{"formula": "ordered Ga0.75Al0.25P", "sg": "P3m1, no. 156", "xc": "PBEsol", "volume [Å3/atom]": 20.2}
{"formula": "Au2AgSn", "sg": "P-6m2", "xc": "r2SCAN", "volume [Å3/atom]": 21.7}
{"formula": "B2 MgAu", "measured": "a = 3.259 Å (CsCl type)", "xc": "PBEsol", "unit cell dimension a [Å]": 3.259, "density [g/cm^3]": 10.62, "average nearest-neighbour interatomic distance [Å]": 2.822, "minimum first-shell distance around Mg [Å]": 2.822, "longest Mg bond length in the first coordination shell [Å]": 2.822}
{"formula": "Ba3PbSe4", "sg": "Pm-3m", "xc": "PET-OMAD-S (machine-learned potential)", "compression modulus [GPa]": 40}
{"formula": "α-Mg", "case": "(10-10) plane strained biaxially by +4.5%", "xc": "PBE", "remark": "doubtful", "strain-induced change in total energy [meV per atom]": 12.40}
{"formula": "TiNiSi", "sg": "F-43m", "measured": "TiNiSi (Pnma): volume = 13.19 Å³/atom (diffraction)", "xc": "PET-OMAD-S (machine-learned potential)", "volume [Å3/atom]": 14.0}
{"formula": "rutile GeO2", "sg": "P4_2/mnm, no. 136", "case": "initially in the rutile phase", "measured": "band gap = 4.68 eV (rutile, 10 K, optical absorption)", "xc": "HSE06", "computed band gap E_g [eV]": 3.56}
{"formula": "LaYO3", "sg": "P3m1, no. 156", "case": "pressurized to 1.5 GPa", "xc": "PBE", "volume [Å3/atom]": 15.2}